FeSi2 (space group P4/mmm)
functional: rVV10
cell volume per atom: 12.7 Å³/atom
observed: volume = 12.88 Å³/atom (diffraction)

ordered In0.75Al0.25Sb (space group Cm)
functional: GGA-PBEsol
remark: doubtful: the gap is so narrow that the bands may be crossed or inverted
calculated band gap: 0.05 eV

Sn2PtY (space group P4/mmm)
functional: MACE-MPA-0 (machine-learned potential)
remark: without LO-TO splitting
highest-frequency Γ mode without LO–TO splitting: 183 cm^-1

ordered Ta0.25Nb0.75N (space group P3m1)
functional: PET-OMAD-S (machine-learned potential)
isotropic shear modulus μ (Hill approximation): 124.6 GPa
VRH-averaged elastic modulus E: 328.9 GPa
elastic stiffness coefficient c11: 421.3 GPa
elastic stiffness coefficient c12: 213.2 GPa
elastic stiffness coefficient c13: 247.2 GPa
elastic stiffness coefficient c33: 497.7 GPa